DFT results

## AlV2O4 in I41/amd
r2SCAN+U results
volume: 10.1 Å^3/atom
observed: AlV2O4 (Fd-3m): volume 9.82 Å³/atom (diffraction)

## trirutile MgSb2O6
r²SCAN results
volume: 11.2 Å^3/atom
observed: volume 10.97 Å³/atom (diffraction)

## Ba3Si6O7(CN2)2N4 in P1
PBE0 results
volume: 14.8 Å^3/atom

## Li3Mn3Sn2 in Cmmm
r²SCAN results
volume: 17.1 Å^3/atom

## FeO2 in I-42d
r2SCAN+U results
volume: 14.7 Å^3/atom
observed: FeO2 (P1): volume 14.21 Å³/atom (diffraction)

## NdHO in F-43m
r2SCAN+rVV10 results
volume: 14.1 Å^3/atom

## CaZn3O4 in Pmn21
r²SCAN results
volume: 13.0 Å^3/atom

## YCuC in P42/mmc
MS2 results
volume: 15.7 Å^3/atom

## Mg2Cd4Ge2Te3Se5 in P3m1
r²SCAN results
volume: 28.6 Å^3/atom

## Ge2ON2 in Imm2
HSE06 results
volume: 13.9 Å^3/atom
observed: Ge2ON2 (Cmc21): volume 13.68 Å³/atom (diffraction)

## PbMnVO5 in Pbam
r²SCAN results
volume: 12.4 Å^3/atom

## Na6Tl(N3)7 in R-3
r2SCAN+rVV10 results
volume: 14.7 Å^3/atom

## Na2LiBe2F7 in P-421m
r²SCAN results
volume: 11.3 Å^3/atom
observed: volume 11.63 Å³/atom (diffraction)

## Cu3AuH in Pm-3m
r²SCAN results
volume: 10.9 Å^3/atom

## CsTiBO4 in P63mc
r²SCAN results
volume: 15.5 Å^3/atom

## Zn4SnP4 in P-4m2
r²SCAN results
volume: 20.1 Å^3/atom

## Y4NiN3 in Cmcm
r²SCAN results
volume: 15.9 Å^3/atom

## BiScCl6 in P-31c
r²SCAN results
volume: 30.6 Å^3/atom

## Ga8Ge2As8H9Cl8F in P3m1
r2SCAN+rVV10 results
volume: 21.0 Å^3/atom

## CaZr2N3 in P-3m1
PBEsol results
volume: 12.5 Å^3/atom

## InSnSe3 in R-3
r2SCAN+rVV10 results
volume: 27.2 Å^3/atom

## Mg2MnAu3Sb3 in P21/c
r²SCAN results
volume: 22.0 Å^3/atom

## KBa2FeGe2O8 in P-3m1
r2SCAN+U results
volume: 15.0 Å^3/atom

## MoAlGe in P3212
r²SCAN results
volume: 14.9 Å^3/atom